Computed values

fcc Pt; r2SCAN+rVV10; bulk modulus K 283 GPa; vs measured: bulk modulus = 276 GPa (fcc)
LiAsSe2 (Cm); PBE (remark: doubtful); reciprocal of the direction-averaged inverse hole effective mass 0.266 mₑ
2H-GaAgO2; PBEsol; calculated Eg 0.70 eV; vs measured: GaAgO2 (α, delafossite, R-3m): band gap = 2.38 eV
NiZr2 (I4/mcm), (001)-plane biaxial strain: +2.4%; PET-OMat-S (machine-learned potential); V/N 18.9 Å³/atom; vs measured: unstrained NiZr2 (I4/mcm): volume = 18.47 Å³/atom (diffraction)
CaF2-type NiSi2, at a pressure of 12 GPa; PBE; unit cell dimension a 5.318 angstrom; D_calc 5.072 g/cm^3; mean nearest-neighbour distance 2.303 angstrom; shortest bond length from Si to its first coordination sphere 2.303 angstrom; distance from Si to its farthest first-shell neighbor 2.303 angstrom; volumetric change -6.796 %; vs measured: NiSi2 (cubic, Fm-3m) at ambient pressure: density = 4.83 g/cm³ (298 K); NiSi2 (fluorite, Fm-3m) at ambient pressure: a = 5.39 Å
ordered AlP0.5As0.5 (R3m); PET-MAD-S 1.6 (machine-learned potential) (remark: without LO-TO splitting); highest Γ-point phonon frequency 413 cm^-1
anatase TiO2 (I41/amd), (100)-plane biaxial strain: +3%; GFN1-xTB (tight binding) (remark: doubtful); electron effective mass 1.15 mₑ; vs measured: unstrained TiO2 (anatase, I41/amd): electron mass = 1 m_e (single crystal)
VGaS4 (Cmmm), at a pressure of 5 GPa; PBEsol; V/N 17.5 Å³/atom